In the lab, unstrained Si (Fd-3m) shows a volume of 20.02 Å³/atom (diffraction). At the r²SCAN level, Si (Pm-3m) (+1.5% biaxial strain in the (001) plane) (remark: doubtful: the k-mesh, or the interpolation on it, may be too coarse) shows a volume of 16.5 Å³/atom.

According to r²SCAN, Hf3Nb4N7 (R-3m) (at 6 GPa) has a volume of 10.9 Å³/atom.

At the GGA-PBEsol level, Mg3Ru2In2 (R-3m) shows a volume of 17.8 Å³/atom.

At the PET-OMat-S (machine-learned potential) level, Heusler Mn2VAl shows a volume of 12.3 Å³/atom.

At the BEEF-vdW level, PdIr3Ge2 (P-6m2) shows a volume of 15.0 Å³/atom.

At the LDA level, Ni6SiGe (P4/mmm) shows a volume of 10.4 Å³/atom.

Experimentally, Ag2ZnSiO4 (Pc) has a volume of 12.98 Å³/atom (diffraction). At the MACE-MPA-0 (machine-learned potential) level, Ag2ZnSiO4 (C2/m) shows a volume of 12.0 Å³/atom.

According to r²SCAN, Pd5Ni2Si2Ge2 (P3m1) has a volume of 14.8 Å³/atom.

At the GGA-PBEsol level, Zr2CoGe (P21/m) (+1% biaxial strain in the (010) plane) shows a volume of 17.4 Å³/atom.

At the HSE06 level, BaBiSbB2O7 (R3) shows a volume of 14.2 Å³/atom.

According to GGA-PBEsol, In3Ga3PSb5 (Pm) has a volume of 30.0 Å³/atom.

According to SevenNet-l3i5 (machine-learned potential), La2ScInO6 (C2/m) has a volume of 14.1 Å³/atom.

According to SevenNet-l3i5 (machine-learned potential), HfPdCu (I4mm) (-1% biaxial strain in the (110) plane) has a volume of 15.8 Å³/atom.

According to PET-MAD-S 1.6 (machine-learned potential), Li2MgPbS4 (I-4) has a volume of 23.0 Å³/atom.

At the HSE06+D3 level, Sr2SnI6 (R-3m) (at 3 GPa) shows a volume of 38.4 Å³/atom.

In experiments on C3H6N8O (P21/c) at ambient pressure, the volume is 9.62 Å³/atom (116 K, diffraction). At the rVV10 level, C3H6N8O (P21/c) (at 4 GPa) shows a volume of 8.2 Å³/atom.